{"formula": "CoCsCl₃", "sg": "P6₃/mmc", "case": "(0001) biaxial strain, ε = +1.5%", "xc": "DFT-r2SCAN", "strain normal to the (0001) plane [%]": -0.359}
{"formula": "Pt₂HfSe₃Te₃", "sg": "P3m1", "xc": "r2SCAN+D3(BJ)", "bulk modulus [GPa]": 40}
{"formula": "AlCuRu", "sg": "Imma", "case": "+1% axial strain along [001] at fixed cross-section", "xc": "PET-OMat-S (machine-learned potential)", "energy relative to the unstrained cell [meV/atom]": 1.090, "uniaxial stress, positive in tension [GPa]": 2.606}
{"formula": "HfAg₃NaTe₄", "sg": "P-43m", "xc": "DFT-r2SCAN", "formation energy [eV per atom]": -0.59}
{"formula": "NbTa3Co7Cu", "sg": "P3m1", "xc": "DFT-PBEsol", "lattice constant a [Å]": 4.734, "lattice constant c [Å]": 7.621, "density [g/cm³]": 12.48, "mean distance to the nearest neighbour [Å]": 2.468, "shortest distance from Nb to its first shell of neighbours [Å]": 2.753, "longest distance from Nb to its first shell of neighbours [Å]": 2.922}
{"formula": "C₆H₁₀Br₂N₂Pt", "sg": "P2₁/c", "case": "under 4 GPa", "xc": "rVV10", "volume [Å³ per atom]": 9.7, "experiment": "C6H10Br2N2Pt (P21/c) at ambient pressure: volume 12.18 Å³/atom (190 K, diffraction)"}
{"formula": "Zr₄AsSe₅", "sg": "C2/m", "case": "(001) biaxial strain, ε = +1.2%", "xc": "DFT (LDA)", "density of states within about 0.2 eV of the Fermi level [states/eV per atom]": 0.430}
{"formula": "Al₂Au₂Sr", "sg": "P4/nmm", "xc": "r2SCAN+SOC", "formation energy [eV per atom]": -0.73}